Relaxed structures from a DFT study of In on La's site in LaAlO3 (R-3c)

They can include metastable forms and reference structures, such as a clean host or a free molecule. Learned potentials proposed many of the starting structures, and made any amorphous part.

A periodic cell (Al16InLa15O48, charge -2), relaxed in HSE06 with forces of up to 0.11 eV/Å left:
80
Lattice="-5.3688 3.0997 8.7405 -5.3688 -3.0997 -8.7405 0 -6.1993 8.7405" pbc="T T T"
In -5.365 -3.114 -5.465
Al -8.032 -1.552 -4.378
O -5.198 -4.715 -3.19
O -6.834 -2.425 -3.19
O -4.037 -2.148 -3.186
Al -5.358 -3.101 -2.199
La -5.364 -6.199 -1.097
O -6.621 -4.029 -1.089
O -3.93 -3.734 -1.088
La -8.044 -1.552 -1.095
O -5.531 -1.559 -1.077
La -2.671 -1.552 -1.095
Al -8.052 -4.647 -0.004
Al -10.728 0 0.007
O -5.197 -7.674 0.988
O -9.407 -0.936 1.005
O -1.472 -0.663 1
O -6.797 -5.557 1.081
O -4.11 -5.248 1.102
O -7.863 -3.095 1.084
La -5.364 -3.099 1.092
O -2.501 -3.106 1.063
O -4.114 -0.933 1.101
O -6.775 -0.616 1.079
Al -5.362 -6.21 2.187
Al -2.665 -1.554 2.185
Al -8.05 -1.542 2.187
O -6.7 -6.987 3.267
O -3.899 -6.781 3.267
La -8.03 -4.67 3.275
O -5.527 -4.648 3.284
La -2.661 -4.633 3.275
O -9.278 -2.524 3.272
O -3.946 -2.491 3.262
O -1.333 -2.332 3.271
O -6.606 -2.198 3.261
O -8.043 -0.009 3.285
La -5.383 -0.005 3.274
O -2.898 -0.011 3.284
Al -10.735 -3.093 4.364
Al -5.36 -3.102 4.369
Al -8.05 1.541 4.363
La -5.357 -6.255 5.427
O -2.486 -6.189 5.443
La -8.09 -1.53 5.424
O -5.157 -1.543 5.446
La -2.634 -1.528 5.424
O -7.869 -6.18 5.463
O -9.478 -4.037 5.457
O -4.122 -4.042 5.468
O -6.801 -3.689 5.467
O -1.428 -3.728 5.48
O -6.776 0.629 5.482
O -4.109 0.941 5.46
Al -2.682 -4.658 6.554
Al -8.046 -4.643 6.555
Al -5.351 -0.006 6.553
O -9.301 -5.584 7.628
O -3.925 -5.596 7.641
O -6.604 -5.264 7.64
O -1.246 -5.287 7.626
La -5.358 -3.101 7.646
O -6.609 -0.953 7.636
O -3.925 -0.628 7.637
O -5.527 1.534 7.649
O -8.236 -3.111 7.657
O -2.863 -3.113 7.658
Al -5.352 -6.199 8.735
Al -8.046 -1.561 8.736
O -5.156 -4.643 9.821
O -6.804 -2.499 9.835
O -4.121 -2.147 9.833
La -8.091 -4.679 9.863
La -2.634 -4.678 9.863
La -5.358 0.045 9.867
Al -5.361 -3.102 10.921
O -6.604 -4.024 12.018
O -3.944 -3.732 12.015
O -5.527 -1.574 12.031
La -5.36 -3.103 14.199

A periodic cell (Al16InLa15O48, charge +1, net moment 1 μB), relaxed in HSE06:
80
Lattice="-5.3688 3.0997 8.7405 -5.3688 -3.0997 -8.7405 0 -6.1993 8.7405" pbc="T T T"
In -5.542 -3.178 -5.359
Al -8.03 -1.573 -4.371
Al -2.674 -1.551 -4.326
O -5.203 -4.463 -3.536
O -6.737 -2.376 -3.267
O -4.022 -2.061 -3.091
Al -5.364 -3.079 -2.194
O -6.671 -4.088 -1.205
La -5.354 -6.234 -1.062
O -4.02 -3.853 -1.1
La -8.054 -1.556 -1.12
La -2.714 -1.543 -1.103
O -5.557 -1.624 -0.956
Al -10.695 0.002 0.024
O -5.077 -7.645 0.945
O -9.286 -0.885 0.874
O -7.794 -3.077 1.036
O -2.478 -3.008 0.994
O -3.922 -0.77 1.026
O -6.749 -5.551 1.092
La -5.353 -3.097 1.065
O -4.032 -5.215 1.229
O -6.669 -0.59 1.305
O -1.138 -0.591 1.448
Al -5.381 -6.229 2.146
Al -8.098 -1.553 2.136
Al -2.668 -1.55 2.21
O -9.439 -2.501 3.077
O -4.099 -2.488 3.106
O -6.536 -7.371 3.176
O -3.969 -6.88 3.305
La -8.096 -4.609 3.253
La -2.641 -4.575 3.264
La -5.315 -0.022 3.308
O -8.67 0.092 3.285
O -5.58 -4.763 3.37
O -1.426 -2.365 3.365
O -6.802 -2.186 3.401
O -2.88 -0.104 3.408
Al -10.734 -3.086 4.349
Al -5.368 -3.097 4.385
O -7.856 -6.125 5.327
O -2.451 -6.135 5.365
O -3.975 -3.93 5.371
O -9.354 -3.84 5.397
O -5.134 -1.512 5.408
O -6.757 0.614 5.362
La -5.394 -6.189 5.481
La -8.063 -1.566 5.488
La -2.665 -1.57 5.506
O -6.671 -3.721 5.603
O -1.273 -3.715 5.641
O -4.064 0.972 5.559
Al -8.047 -4.643 6.541
Al -2.681 -4.651 6.561
Al -5.377 -0.009 6.55
O -9.437 -5.573 7.446
O -4.062 -5.58 7.49
O -6.695 -0.963 7.537
O -6.74 -5.41 7.696
O -8.229 -3.163 7.73
O -2.891 -3.155 7.719
La -5.366 -3.096 7.66
O -4 -0.677 7.689
O -5.629 1.501 7.706
O -1.397 -5.405 7.781
Al -8.044 -1.553 8.74
Al -2.678 -1.562 8.744
Al -5.357 -6.193 8.752
O -5.167 -4.581 9.731
La -8.008 -4.663 9.812
La -2.668 -4.669 9.841
O -6.728 -2.384 9.824
La -5.361 0.02 9.783
O -4.046 -2.133 9.931
Al -5.357 -3.112 10.916
O -6.686 -4.121 11.909
O -3.938 -3.821 11.997
O -5.536 -1.642 12.125
La -5.344 -3.086 14.188

A periodic cell (Al16InLa15O48, charge +2), relaxed in DD-RSH-CAM with forces of up to 0.15 eV/Å left:
80
Lattice="-5.3688 3.0997 8.7405 -5.3688 -3.0997 -8.7405 0 -6.1993 8.7405" pbc="T T T"
O -3.814 -2.267 -5.538
In -5.834 -3.192 -5.325
O -5.176 -4.427 -3.575
O -6.67 -2.318 -3.316
O -3.947 -2.044 -3.009
Al -5.333 -3.079 -2.202
O -6.688 -4.078 -1.267
La -5.353 -6.236 -1.075
O -4.039 -3.904 -1.076
La -8.053 -1.578 -1.136
La -2.687 -1.532 -1.044
O -5.55 -1.642 -0.928
Al -10.686 0.004 0.045
Al -5.362 -0.009 0.025
O -5.125 -7.639 0.92
O -9.253 -0.874 0.929
O -6.699 -5.505 1.044
O -7.78 -3.129 0.964
O -2.507 -3.023 1.002
La -5.307 -3.156 1.054
O -3.94 -0.77 1.059
O -3.982 -5.281 1.255
O -6.7 -0.606 1.345
O -1.174 -0.613 1.4
Al -8.026 -1.733 2.022
Al -5.412 -6.244 2.123
Al -2.686 -1.579 2.202
O -6.65 -7.285 3.128
O -4.083 -2.491 3.122
O -9.378 -2.448 3.071
O -4.037 -7.039 3.339
La -8.067 -4.66 3.26
La -2.618 -4.588 3.272
O -1.387 -2.352 3.335
La -5.294 -0.022 3.3
O -5.527 -4.797 3.373
O -6.806 -2.223 3.377
O -2.8 -0.122 3.426
Al -10.701 -3.063 4.339
Al -5.353 -3.12 4.381
Al -2.685 1.549 4.374
Al -2.62 -7.654 4.541
O -7.897 -6.127 5.333
O -6.75 0.593 5.319
O -2.429 -6.091 5.385
O -3.955 -3.912 5.391
O -9.336 -3.83 5.401
O -5.166 -1.529 5.407
La -5.394 -6.186 5.517
La -8.026 -1.627 5.545
La -2.688 -1.604 5.522
O -6.652 -3.762 5.598
O -1.252 -3.7 5.626
O -4.036 0.935 5.568
Al -8.035 -4.656 6.546
Al -2.663 -4.653 6.57
Al -5.368 -0.024 6.553
O -9.419 -5.563 7.469
O -4.056 -5.573 7.517
O -6.703 -0.941 7.545
O -6.739 -5.452 7.688
O -8.172 -3.162 7.713
O -2.858 -3.17 7.717
La -5.346 -3.112 7.672
O -4.019 -0.732 7.687
O -5.58 1.49 7.709
O -1.386 -5.425 7.761
Al -2.664 -1.587 8.718
Al -8.029 -1.566 8.751
O -5.209 -4.595 9.742
La -8.023 -4.665 9.769
La -2.678 -4.657 9.817
O -6.685 -2.354 9.817
La -5.361 0.003 9.797
O -4.003 -2.185 9.942
Al -5.36 -3.121 10.922
O -6.765 -4.096 11.916
O -4.007 -3.875 12.029
O -5.491 -1.626 12.117
La -5.306 -3.057 14.213

A periodic cell (Al16InLa15O48), relaxed in DD-RSH-CAM with forces of up to 0.12 eV/Å left:
80
Lattice="-5.3688 3.0997 8.7405 -5.3688 -3.0997 -8.7405 0 -6.1993 8.7405" pbc="T T T"
In -5.5 -3.189 -5.338
Al -8.03 -1.581 -4.374
O -5.153 -4.522 -3.463
O -6.724 -2.453 -3.332
O -4.041 -2.082 -3.129
Al -5.363 -3.088 -2.2
O -6.675 -4.076 -1.198
O -4.014 -3.798 -1.077
La -8.054 -1.554 -1.111
La -2.717 -1.541 -1.131
La -5.357 -6.228 -1.05
O -5.581 -1.604 -1
Al -8.047 -4.663 0.006
Al -10.697 0.007 0.031
O -9.297 -0.906 0.875
O -5.062 -7.656 0.968
O -2.444 -3.022 1.03
O -3.928 -0.811 0.997
O -6.739 -5.579 1.072
O -7.788 -3.089 1.059
La -5.357 -3.094 1.077
O -4.045 -5.2 1.185
O -6.67 -0.599 1.288
O -1.144 -0.569 1.442
Al -5.329 -6.23 2.19
Al -8.109 -1.54 2.171
Al -2.661 -1.546 2.213
O -9.433 -2.543 3.087
O -4.079 -2.477 3.124
O -6.54 -7.356 3.185
O -3.945 -6.724 3.349
O -5.648 -4.678 3.317
La -8.087 -4.611 3.253
La -2.686 -4.64 3.268
O -8.626 -0.009 3.285
La -5.333 -0.015 3.303
O -1.385 -2.258 3.398
O -6.781 -2.164 3.408
O -2.928 -0.064 3.357
Al -2.738 -7.741 4.354
Al -5.38 -3.096 4.376
O -6.761 0.606 5.341
O -7.82 -6.167 5.367
La -5.361 -6.185 5.422
O -2.413 -6.172 5.444
O -3.988 -3.968 5.354
O -9.363 -3.908 5.378
O -5.131 -1.527 5.429
La -8.067 -1.551 5.468
La -2.668 -1.576 5.488
O -6.681 -3.725 5.6
O -1.285 -3.722 5.631
O -4.058 0.955 5.563
Al -8.046 -4.649 6.546
Al -2.678 -4.656 6.567
Al -5.381 -0.011 6.553
O -9.435 -5.577 7.457
O -4.065 -5.57 7.494
O -6.698 -0.954 7.542
O -6.747 -5.37 7.731
O -8.258 -3.146 7.705
La -5.38 -3.115 7.66
O -2.908 -3.134 7.688
O -4.008 -0.663 7.71
O -5.643 1.516 7.69
O -1.391 -5.367 7.808
Al -5.36 -6.188 8.742
Al -8.047 -1.546 8.734
La -8.038 -4.666 9.844
O -5.145 -4.601 9.761
O -6.726 -2.415 9.79
La -5.356 0.025 9.798
La -2.653 -4.663 9.861
O -4.048 -2.142 9.927
Al -5.361 -3.111 10.912
O -6.69 -4.115 11.903
O -3.95 -3.782 12.035
O -5.586 -1.629 12.096
Al -5.367 0.002 13.092
La -5.354 -3.098 14.185

A periodic cell (Al16InLa15O48, charge -1, net moment 1 μB), relaxed in DD-RSH-CAM:
80
Lattice="-5.3688 3.0997 8.7405 -5.3688 -3.0997 -8.7405 0 -6.1993 8.7405" pbc="T T T"
In -5.405 -3.119 -5.472
Al -8.031 -1.565 -4.378
Al -2.7 -1.56 -4.381
O -5.155 -4.652 -3.283
O -6.724 -2.413 -3.309
O -3.992 -2.156 -3.126
Al -5.359 -3.103 -2.202
O -6.71 -4.035 -1.197
La -5.365 -6.202 -1.086
La -8.046 -1.556 -1.11
La -2.69 -1.543 -1.096
O -4.02 -3.78 -1.025
O -5.574 -1.586 -1.042
Al -10.722 0 0.01
O -9.328 -0.886 0.937
O -5.13 -7.685 1.001
O -6.71 -5.537 1.018
O -2.454 -3.069 1.043
O -3.979 -0.855 0.995
O -7.818 -3.08 1.059
La -5.355 -3.101 1.075
O -4.02 -5.252 1.197
O -6.668 -0.633 1.23
O -1.293 -0.643 1.228
Al -5.353 -6.214 2.184
Al -8.067 -1.546 2.186
Al -2.664 -1.549 2.192
O -9.396 -2.52 3.14
O -4.057 -2.471 3.134
O -6.701 -7.125 3.166
La -8.056 -4.652 3.269
O -5.594 -4.674 3.31
La -2.676 -4.644 3.268
O -8.285 -0.023 3.298
La -5.372 -0.009 3.29
O -2.926 -0.04 3.321
O -3.983 -6.799 3.352
O -1.391 -2.296 3.374
O -6.735 -2.222 3.381
Al -10.73 -3.094 4.364
Al -5.363 -3.102 4.37
O -7.825 -6.17 5.416
La -5.35 -6.232 5.423
O -2.441 -6.183 5.432
O -9.36 -3.965 5.368
O -3.99 -3.975 5.354
La -8.073 -1.545 5.439
O -5.121 -1.529 5.425
La -2.636 -1.548 5.449
O -6.706 0.65 5.374
O -6.676 -3.73 5.596
O -1.304 -3.75 5.6
O -4.023 0.932 5.568
Al -8.045 -4.652 6.553
Al -2.681 -4.658 6.551
Al -5.363 -0.009 6.551
O -9.422 -5.572 7.498
O -4.056 -5.57 7.502
O -6.709 -0.943 7.523
O -6.736 -5.343 7.744
O -8.264 -3.135 7.686
La -5.37 -3.104 7.654
O -2.901 -3.132 7.678
O -4.024 -0.668 7.726
O -5.592 1.515 7.679
O -1.372 -5.345 7.751
Al -5.359 -6.199 8.737
Al -8.044 -1.555 8.733
Al -2.682 -1.556 8.74
O -5.133 -4.618 9.782
O -6.707 -2.434 9.759
La -5.351 0.024 9.834
La -8.061 -4.675 9.851
La -2.643 -4.672 9.853
O -4.023 -2.168 9.939
Al -5.36 -3.107 10.92
O -6.701 -4.049 11.901
O -4.01 -3.783 12.078
O -5.574 -1.599 12.064
La -5.352 -3.104 14.185

A periodic cell (Al16InLa15O48, charge -2), relaxed in DD-RSH-CAM:
80
Lattice="-5.3688 3.0997 8.7405 -5.3688 -3.0997 -8.7405 0 -6.1993 8.7405" pbc="T T T"
In -5.367 -3.111 -5.465
O -5.206 -4.713 -3.195
O -6.829 -2.418 -3.191
O -4.034 -2.155 -3.188
Al -5.357 -3.101 -2.197
La -5.367 -6.197 -1.097
O -6.625 -4.021 -1.089
O -3.935 -3.741 -1.088
La -8.043 -1.55 -1.095
O -5.521 -1.56 -1.075
La -2.668 -1.556 -1.095
Al -8.05 -4.646 -0.003
Al -10.728 -0.001 0.006
O -5.206 -7.676 0.991
O -9.404 -0.929 1.007
O -1.466 -0.67 1.002
O -6.794 -5.55 1.082
O -4.107 -5.256 1.1
O -7.869 -3.094 1.084
La -5.363 -3.103 1.091
O -2.511 -3.106 1.064
O -4.111 -0.928 1.101
O -6.769 -0.624 1.079
Al -5.363 -6.209 2.187
Al -2.665 -1.555 2.186
Al -8.048 -1.542 2.187
O -6.703 -6.981 3.268
O -3.901 -6.786 3.268
La -8.028 -4.674 3.276
O -5.52 -4.646 3.282
La -2.662 -4.629 3.274
O -9.28 -2.519 3.271
O -3.952 -2.483 3.262
O -1.334 -2.336 3.27
O -6.608 -2.205 3.26
O -8.039 -0.009 3.285
La -5.386 -0.001 3.274
O -2.894 -0.012 3.284
Al -8.033 -7.751 4.362
Al -10.735 -3.095 4.364
Al -5.36 -3.102 4.368
Al -8.048 1.541 4.362
La -5.36 -6.258 5.424
O -2.493 -6.19 5.444
La -8.092 -1.528 5.424
O -5.165 -1.544 5.447
La -2.633 -1.527 5.422
O -7.881 -6.18 5.463
O -9.476 -4.031 5.458
O -4.117 -4.036 5.469
O -6.797 -3.696 5.467
O -1.425 -3.736 5.479
O -6.77 0.636 5.481
O -4.105 0.936 5.46
Al -2.68 -4.658 6.554
Al -8.047 -4.644 6.554
Al -5.352 -0.005 6.553
O -9.306 -5.575 7.627
O -3.927 -5.591 7.64
O -6.606 -5.27 7.639
O -1.249 -5.294 7.626
La -5.356 -3.101 7.644
O -6.611 -0.949 7.638
O -3.928 -0.634 7.637
O -5.517 1.535 7.647
O -8.227 -3.112 7.657
O -2.858 -3.113 7.659
Al -5.351 -6.2 8.735
Al -8.047 -1.56 8.737
O -5.163 -4.641 9.819
O -6.799 -2.491 9.834
O -4.116 -2.152 9.833
La -8.093 -4.681 9.866
La -2.632 -4.681 9.867
La -5.358 0.048 9.868
Al -5.36 -3.102 10.922
O -6.608 -4.015 12.018
O -3.949 -3.738 12.016
O -5.52 -1.576 12.032
La -5.361 -3.103 14.198

A periodic cell (Al16InLa15O48, charge +1, net moment 1 μB), relaxed in DD-RSH-CAM:
80
Lattice="-5.3688 3.0997 8.7405 -5.3688 -3.0997 -8.7405 0 -6.1993 8.7405" pbc="T T T"
In -5.53 -3.189 -5.362
Al -8.027 -1.576 -4.372
O -5.208 -4.465 -3.536
O -6.727 -2.371 -3.274
O -4.018 -2.068 -3.093
Al -5.363 -3.078 -2.196
O -6.679 -4.076 -1.207
La -5.352 -6.229 -1.068
O -4.025 -3.854 -1.097
La -8.054 -1.554 -1.116
La -2.711 -1.541 -1.103
O -5.55 -1.62 -0.959
Al -10.693 0.005 0.025
O -9.286 -0.875 0.881
O -5.084 -7.64 0.95
O -7.807 -3.075 1.036
O -2.481 -3.007 0.999
O -3.921 -0.769 1.029
O -6.748 -5.543 1.086
La -5.359 -3.098 1.067
O -4.025 -5.221 1.234
O -6.666 -0.599 1.301
O -1.135 -0.592 1.449
Al -5.395 -6.213 2.136
Al -8.104 -1.549 2.146
Al -2.666 -1.548 2.211
O -9.444 -2.504 3.077
O -4.099 -2.481 3.111
O -6.531 -7.366 3.173
O -3.981 -6.875 3.312
La -8.098 -4.602 3.255
La -2.626 -4.552 3.262
La -5.312 -0.022 3.306
O -8.655 0.085 3.291
O -5.579 -4.762 3.368
O -1.425 -2.368 3.364
O -6.801 -2.194 3.397
O -2.872 -0.104 3.407
Al -10.732 -3.087 4.347
Al -5.369 -3.101 4.387
Al -8.036 1.534 4.418
O -7.863 -6.129 5.33
O -2.465 -6.137 5.356
O -3.976 -3.928 5.373
O -9.355 -3.84 5.398
O -5.146 -1.513 5.409
O -6.749 0.622 5.365
La -5.405 -6.185 5.493
La -8.063 -1.567 5.479
La -2.67 -1.571 5.508
O -6.67 -3.729 5.603
O -1.273 -3.723 5.633
O -4.057 0.96 5.56
Al -8.05 -4.641 6.542
Al -2.683 -4.652 6.559
Al -5.376 -0.012 6.552
O -9.439 -5.564 7.449
O -4.062 -5.574 7.494
O -6.704 -0.954 7.536
O -6.74 -5.411 7.695
O -8.224 -3.162 7.729
O -2.881 -3.154 7.717
La -5.362 -3.093 7.662
O -4.006 -0.686 7.69
O -5.619 1.5 7.707
O -1.396 -5.408 7.777
Al -8.045 -1.554 8.74
Al -2.68 -1.561 8.743
Al -5.356 -6.191 8.752
O -5.175 -4.585 9.734
La -8.007 -4.675 9.807
La -2.67 -4.672 9.84
O -6.725 -2.381 9.821
La -5.358 0.018 9.783
O -4.04 -2.146 9.93
Al -5.357 -3.114 10.913
O -6.698 -4.113 11.904
O -3.941 -3.829 12
O -5.531 -1.645 12.122
La -5.346 -3.092 14.189

A periodic cell (Al16InLa15O48, charge -1, net moment 1 μB), relaxed in HSE06:
80
Lattice="-5.3688 3.0997 8.7405 -5.3688 -3.0997 -8.7405 0 -6.1993 8.7405" pbc="T T T"
In -5.364 -3.136 -5.442
Al -8.043 -1.559 -4.371
O -5.27 -4.539 -3.416
O -4.097 -2.079 -3.189
O -6.847 -2.33 -3.122
Al -5.378 -3.087 -2.195
O -3.939 -3.853 -1.198
La -5.364 -6.199 -1.088
O -6.625 -4.093 -1.122
La -2.688 -1.55 -1.097
La -8.063 -1.545 -1.074
O -5.493 -1.648 -0.942
Al -5.377 -9.291 0.02
Al -2.694 -4.649 0.003
O -5.23 -7.632 0.94
O -7.91 -3.017 0.986
O -2.587 -3.005 0.958
O -4.139 -5.198 1.124
La -5.378 -3.087 1.108
O -9.472 -0.837 1.127
O -6.803 -0.557 1.139
O -1.457 -0.586 1.096
O -6.828 -5.486 1.186
O -4.129 -0.8 1.19
Al -5.37 -6.216 2.197
Al -8.078 -1.538 2.193
Al -2.684 -1.54 2.193
O -3.892 -6.845 3.199
O -9.304 -2.562 3.235
O -3.962 -2.537 3.233
O -6.632 -2.258 3.212
O -1.287 -2.343 3.179
O -6.607 -7.199 3.257
La -8.059 -4.656 3.267
La -2.683 -4.642 3.288
La -5.369 -0.004 3.283
O -5.532 -4.726 3.396
O -8.197 -0.068 3.39
O -2.859 -0.098 3.416
Al -2.706 -7.743 4.37
Al -5.38 -3.094 4.379
Al -0.009 -3.081 4.363
O -7.946 -6.09 5.324
La -5.389 -6.216 5.445
O -2.532 -6.108 5.356
La -8.091 -1.526 5.443
O -5.225 -1.464 5.355
O -4.129 -3.931 5.539
O -1.436 -3.652 5.511
O -6.809 -3.646 5.514
La -2.671 -1.521 5.459
O -6.814 0.715 5.538
O -4.132 0.998 5.494
O -9.496 -3.882 5.563
Al -8.058 -4.64 6.56
Al -2.693 -4.645 6.562
Al -5.375 0.002 6.557
O -9.322 -5.627 7.597
O -3.946 -5.635 7.61
O -6.623 -5.398 7.55
O -1.256 -5.366 7.575
La -5.374 -3.106 7.644
O -6.624 -0.986 7.618
O -3.93 -0.713 7.566
O -8.175 -3.199 7.796
O -2.838 -3.183 7.772
O -5.514 1.473 7.754
Al -5.374 -6.194 8.743
Al -2.696 -1.55 8.746
O -5.251 -4.547 9.7
La -5.39 0.041 9.849
La -8.09 -4.653 9.872
La -2.67 -4.663 9.854
O -6.824 -2.354 9.942
O -4.139 -2.091 9.87
Al -5.375 -3.095 10.926
O -3.921 -3.835 11.913
O -6.613 -4.091 11.988
O -5.489 -1.65 12.165
La -5.377 -3.089 14.22

A periodic cell (Al16InLa15O48, charge -1, net moment 1 μB), relaxed in DD-RSH-CAM:
80
Lattice="-5.3688 3.0997 8.7405 -5.3688 -3.0997 -8.7405 0 -6.1993 8.7405" pbc="T T T"
Al -5.377 -3.092 -8.72
In -5.364 -3.142 -5.438
Al -8.043 -1.558 -4.371
O -5.278 -4.539 -3.417
O -4.094 -2.087 -3.191
O -6.841 -2.322 -3.125
Al -5.378 -3.086 -2.196
O -3.943 -3.859 -1.197
La -5.364 -6.2 -1.088
O -6.628 -4.085 -1.122
La -2.688 -1.55 -1.097
La -8.063 -1.546 -1.075
O -5.484 -1.647 -0.945
Al -2.693 -4.649 0.003
O -5.242 -7.632 0.942
O -7.921 -3.019 0.986
O -2.596 -3.006 0.96
O -4.135 -5.205 1.122
La -5.38 -3.088 1.108
O -9.468 -0.831 1.128
O -6.8 -0.565 1.137
O -1.455 -0.594 1.094
O -6.823 -5.478 1.186
O -4.126 -0.794 1.189
Al -5.37 -6.216 2.196
Al -8.078 -1.539 2.193
Al -2.684 -1.54 2.193
O -3.896 -6.854 3.199
O -9.308 -2.555 3.237
O -3.965 -2.53 3.235
O -1.291 -2.35 3.18
O -6.635 -2.267 3.21
O -6.612 -7.187 3.258
La -8.059 -4.657 3.267
La -2.684 -4.644 3.287
La -5.369 -0.004 3.283
O -5.521 -4.725 3.396
O -8.184 -0.069 3.39
O -2.851 -0.096 3.414
Al -2.705 -7.744 4.369
Al -5.381 -3.095 4.379
Al -0.01 -3.081 4.363
O -7.954 -6.09 5.327
La -5.389 -6.215 5.445
O -2.542 -6.109 5.357
La -8.09 -1.525 5.443
O -5.236 -1.464 5.355
O -4.124 -3.922 5.541
O -6.805 -3.654 5.513
O -1.434 -3.659 5.51
La -2.671 -1.518 5.46
O -6.808 0.725 5.54
O -4.128 0.992 5.493
O -9.492 -3.875 5.563
Al -8.058 -4.64 6.561
Al -2.693 -4.646 6.562
Al -5.374 0.002 6.556
O -9.325 -5.62 7.599
O -3.95 -5.627 7.612
O -6.626 -5.404 7.551
O -1.26 -5.375 7.574
La -5.375 -3.105 7.645
O -6.627 -0.977 7.619
O -3.935 -0.722 7.566
O -8.166 -3.197 7.794
O -2.828 -3.184 7.771
O -5.504 1.472 7.754
Al -5.375 -6.194 8.744
Al -2.696 -1.551 8.745
O -5.26 -4.548 9.703
La -8.091 -4.653 9.872
La -2.669 -4.663 9.856
O -6.82 -2.347 9.942
O -4.134 -2.1 9.869
La -5.391 0.04 9.85
Al -5.375 -3.095 10.925
O -3.926 -3.842 11.914
O -6.616 -4.082 11.989
O -5.481 -1.649 12.163
La -5.377 -3.088 14.219
